DFT results

Crystal & Symmetry & Theory & Atomic volume [Å³ per atom] & experiment \\
\hline
indium monotelluride & R3m & HSE06+D3 & 33.9 & InTe (Fm-3m): volume = 29.22 Å³/atom (diffraction) \\